Computed values

formula  symmetry  case  functional  remark  result  experiment
tetragonal GaPSe4  I-4  -  GW (G₀W₀@PBE)  -  theoretical smallest direct gap 2.940 eV  -
CdZrCSe  P3m1  -  HSE06  -  theoretical smallest direct gap 1.752 eV  -
Hf2N2S  P63/mmc  -  HSE06  -  theoretical smallest direct gap 2.901 eV  -
hexagonal CSn  P6_3mc  -  HSE06  -  theoretical smallest direct gap 1.756 eV  -
orthorhombic Br3Cs2I3Nb2  Amm2  biaxially strained by +1% in the (001) plane  HSE06@PBE  -  theoretical smallest direct gap 1.633 eV  -
trigonal H6KLaZn  P3m1  under +1.5% shear between [0001] and [1-100]  PBE0@PBE  -  theoretical smallest direct gap 3.815 eV  -
altaite (PbTe)  -  -  PBE0@PBE  -  theoretical smallest direct gap 1.514 eV  smallest direct gap = 0.32 eV (rocksalt, 300 K, direct)
cubic InLa2O6Sc  Fm-3m  in the La2ScTiO6 lattice  revPBE  -  theoretical smallest direct gap 2.892 eV  -
Ba2YNbO6  Fm-3m  -0.75% biaxial strain in the (001) plane  r2SCAN  -  theoretical smallest direct gap 3.524 eV  unstrained Ba2YNbO6 (Fm-3m): band gap = 3.8 eV (powder, diffuse reflectance)
alpha-F2HK  -  [110] axis strained uniaxially by -0.75%  HSE06+D3(BJ)  -  theoretical smallest direct gap 9.365 eV  -
orthorhombic HfO3Pb  Amm2  -  r2SCAN  -  theoretical smallest direct gap 3.317 eV  HfO3Pb (perovskite, Pbam): band gap = 3.4 eV (optical measurement)
TiRuO3  R3c  -  LDA  -  theoretical smallest direct gap 0.264 eV  -
trigonal MoSe2Te2W  P3m1  at 1.5 gigapascals  LDA  -  theoretical smallest direct gap 1.278 eV  -
cubic Rb4Se4Ti  P-43m  -  HSE06  -  theoretical smallest direct gap 3.280 eV  -
Cu2InAlO4  P-3m1  -1.5% uniaxial strain along [0001]  HSE06  -  theoretical smallest direct gap 3.293 eV  -
MgZn3O4  I-42m  -  HSE06@PBE  -  theoretical smallest direct gap 3.004 eV  MgZn3O4 (alloy, P63mc): band gap = 3.83 eV (film, optical absorption)
HfZr3O8  Pmm2  -2.4% uniaxial strain along [010], other dimensions held  HSE06@PBE  -  theoretical smallest direct gap 6.309 eV  -
YAlO3  R-3c  +3% biaxial strain in the (0001) plane  HSE06@PBE  -  theoretical smallest direct gap 6.428 eV  -
InGaS3  R3c  +3% biaxial strain in the (0001) plane  PBE0  -  theoretical smallest direct gap 1.829 eV  unstrained InGaS3 (P61): band gap = 2.73 eV (imaging spectroscopic ellipsometry)
trigonal GaIn3SSe3  P3m1  biaxially strained by -1.5% in the (0001) plane  HSE06@PBE  -  theoretical smallest direct gap 1.426 eV  -
trigonal As2CdO6  P-31m  in the MnAs2O6 lattice  PBE  -  theoretical smallest direct gap 2.571 eV  -
anatase (O2Ti)  -  biaxially strained by -3% in the (110) plane  GFN1-xTB (tight binding)  -  theoretical smallest direct gap 1.622 eV  unstrained O2Ti (anatase, I41/amd): smallest direct gap = 3.5 eV
SiGe  Imm2  -  B3LYP  -  theoretical smallest direct gap 1.745 eV  -
tetragonal AgAuF4  I4/mcm  biaxially strained by -2% in the (001) plane  PBE0@PBE  -  theoretical smallest direct gap 3.812 eV  -
tetragonal HfO6PbSr2  P4/mmm  at 8 gigapascals  rVV10  -  theoretical smallest direct gap 1.770 eV  -
monoclinic AlIn3N4  Pm  -  HSE06  -  theoretical smallest direct gap 1.317 eV  -
MgGeN2  P3m1  -  PBE  doubtful: the gap is so narrow that the bands may be crossed or inverted  theoretical smallest direct gap 0.126 eV  MgGeN2 (Pna21): band gap = 4.28 eV (film, optical transmittance)
hexagonal MnSe  P6_3/mmc  -  HSEsol  -  theoretical smallest direct gap 2.317 eV; largest spin moment on one atom 4.340 μB  MnSe (F-43m): band gap = 3.4 eV (film)
orthorhombic CdMgS4Zn2  Amm2  +3.6% biaxial strain parallel to (010), zero out-of-plane strain  WC  -  theoretical smallest direct gap 1.630 eV  -
chalcopyrite CuAlS2  I-42d  -  PBEsol  -  theoretical smallest direct gap 1.762 eV  band gap = 3.5 eV (chalcopyrite, direct)
cubic HfO6Pb2Zr  Fm-3m  -  PBE  -  theoretical smallest direct gap 2.410 eV  -
2H-LiNbS2  -  at 4 gigapascals  PBE  -  theoretical smallest direct gap 1.593 eV  -